DFT results

When AlBiO3 [R-3] (biaxially strained by +2.4% in the (0001) plane, cell otherwise fixed) is calculated with PBEsol+D3(BJ), the calculated band gap Eg is 2.81 eV.

When a two-dimensional crystal of molybdenum diselenide (strained +1% along both in-plane axes) is calculated with DFT-LDA, the calculated band gap Eg is 1.54 eV.

We ran LDA+U on SrCaNb2O6 [P4/mmm] and found that its calculated band gap Eg is 0.00 eV.

When InNiZnZr2 [Cmmm] (external pressure of 2.5 GPa) is calculated with r2SCAN meta-GGA, the calculated band gap Eg is 0.00 eV.

When CuNaO [P4/mmm] is calculated with revTPSS, the calculated band gap Eg is 0.53 eV.

We ran revPBE on M'-yttrium tantalate [P2/c] and found that its calculated band gap Eg is 4.05 eV. Experiment gives it an optical gap of 5.1 eV (at an unstated temperature, from absorption and luminescence, on a powder).

When S2SeZn3 [P3m1] (biaxially strained by +4.5% in the (0001) plane, cell otherwise fixed) is calculated with HSE06@PBE, the calculated band gap Eg is 2.21 eV.

We ran DFT (PBE) on CdS2Zn [R3m] (biaxially strained by -3% in the (0001) plane, cell otherwise fixed) and found that its calculated band gap Eg is 1.35 eV.

When Al2AsIn6P7 [P3m1] (same cell size and shape as Ga6Al2P7As) is calculated with HSE06 hybrid DFT, the calculated band gap Eg is 1.78 eV.

We ran DFT (PBEsol) on Hf2Au [I4/mmm] (-1.5% uniaxial strain along [100]) and found that its calculated band gap Eg is 0.00 eV.

When Pb2TiZr [Pmma] (uniaxial ε_[100] = +3%, ε⊥ = 0) is calculated with LAK, the calculated band gap Eg is 0.00 eV.

When AlIn3P3Sb [Amm2] is calculated with DFT-LDA, the calculated band gap Eg is 0.00 eV.

We ran vdW-DF-cx on tantalum ditelluride [P6_3/mmc] and found that its calculated band gap Eg is 0.00 eV. When TaTe2 (C2/m) is measured, the band gap is 0 eV (metallic, no gap).

We ran HSE06@PBE on Pb2SSe [R-3m] and found that its calculated band gap Eg is 0.59 eV. Measurements on PbS0.5Se0.5 (alloy, Fm-3m) find a band gap of 0.33 eV (300 K).

We ran DFT (PBEsol) on Ge2O6Ti [C2] (uniaxial ε_[001] = +3%, ε⊥ = 0) and found that its calculated band gap Eg is 4.10 eV.

We ran MS2 on Al4CuRh [P4/mmm] and found that its calculated band gap Eg is 0.00 eV.

We ran vdW-DF2 on CuSbSr [P6_3/mmc] (+2% (0001) biaxial strain) (remark: doubtful: the gap is so narrow that the bands may be crossed or inverted) and found that its calculated band gap Eg is 0.14 eV.

We ran HSE06 hybrid DFT on 1T-hafnium diselenide [P-3m1] and found that its calculated band gap Eg is 0.93 eV. In experiments on it, the band gap is 1.1 eV.

We ran DFT (PBEsol) on NbMoN2 [P-3m1] (-1.5% uniaxial strain along [0001]) and found that its calculated band gap Eg is 0.00 eV.

We ran DFT (PBEsol) on zinc tin nitride [R3m] (external pressure of 10 GPa) and found that its calculated band gap Eg is 0.00 eV.

We ran DFT-LDA on B6N5P [R32] and found that its calculated band gap Eg is 1.66 eV.

We ran DFT-LDA on tetragonal CuZr2 and found that its calculated band gap Eg is 0.00 eV. When CuZr2 (I4/mmm) is measured, the band gap is 0 eV (a metal, no gap).

We ran DFT-LDA on Al3N7Sc4 [R-3m] (-4.5% (0001) biaxial strain) and found that its calculated band gap Eg is 0.15 eV.

We ran DFT (PBE) on rock-salt titanium carbide [Fm-3m] (biaxially strained by +3% in the (111) plane, cell otherwise fixed) and found that its calculated band gap Eg is 0.00 eV.